Computed values

Calculations on Bi substituting for Ti (site 1 of 2) in ZrTi3O8 [Cmmm] (1 in 6) with GGA-PBEsol yield a lattice parameter a of 6.663 angstrom, a length of lattice vector b of 6.704 angstrom, a c-axis length of 6.192 angstrom, a mean distance between the dopant and its 6 nearest neighbours of 2.192 angstrom and a ΔV$_{atom}$/V$_{atom}$ of 5.385 %.

With GGA-PBE, we obtain for Al$_4$N$_3$P [Pm] (+1.5% biaxial strain in the (001) plane, indexed on the ordered cell) a lattice parameter a of 5.407 angstrom, a length of lattice vector b of 3.349 angstrom and a c-axis length of 5.732 angstrom.

Calculations on the Mn$_{Ta}$ defect (site 1 of 2) in TaN [P6$_3$/mmc] (on 1 of 16 sublattice sites) with GGA-PBE yield a lattice parameter a of 2.931 angstrom, a c-axis length of 11.64 angstrom, a mean distance between the dopant and its 6 nearest neighbours of 2.253 angstrom and a ΔV$_{atom}$/V$_{atom}$ of -0.902 %.

Calculations on Pb$_2$SSe [P4/mmm] with GGA-PBEsol yield a lattice parameter a of 4.247 angstrom, a c-axis length of 6.002 angstrom, a D$_{calc}$ of 8.057 g/cm^3, an average nearest-neighbour interatomic distance of 3.001 angstrom and a minimum interatomic distance of 3.001 angstrom.

In the lab, BeBr2 (Ibam) shows a = 5.569, b = 10.405, c = 5.543 Å (diffraction, on the paper's own axes) and a density of 3.47 g/cm³ (298 K). Calculations on alpha-BeBr$_2$ with r2SCAN+D3(BJ) yield a lattice parameter a of 5.512 angstrom, a length of lattice vector b of 10.40 angstrom, a c-axis length of 5.527 angstrom, a D$_{calc}$ of 3.540 g/cm^3, an average nearest-neighbour interatomic distance of 2.189 angstrom and a mean nearest-neighbour (NN) distance of bromine for a coordination number of 2 of 2.189 angstrom.

Calculations on the Zr$_{Hf}$ defect in Hf$_4$Co$_7$Ge$_6$ [Im$\bar{3}$m] (dopant: Zr, 25%) with GGA-PBE yield a lattice parameter a of 7.850 angstrom, a mean distance between the dopant and its 12 nearest neighbours of 2.806 angstrom and a ΔV$_{atom}$/V$_{atom}$ of 0.409 %.

With GGA-PBEsol, we obtain for the Ga$_{Si}$ defect in beta-Y$_2$Si$_2$O$_7$ [C2/m] (on 1 of 6 sublattice sites) a lattice parameter a of 6.823 angstrom, a length of lattice vector b of 9.095 angstrom, a c-axis length of 4.814 angstrom, a mean distance between the dopant and its 4 nearest neighbours of 1.820 angstrom and a ΔV$_{atom}$/V$_{atom}$ of 2.372 %.

With GGA-PBE, we obtain for the Pd$_{Pt}$ defect in LiMg$_2$Pt [R$\bar{3}$m] (12.5% Pd doping, +2% biaxial strain in the (111) plane) a lattice parameter a of 4.633 angstrom, a c-axis length of 11.04 angstrom, a mean distance between the dopant and its 8 nearest neighbours of 2.836 angstrom and a ΔV$_{atom}$/V$_{atom}$ of 0.042 %.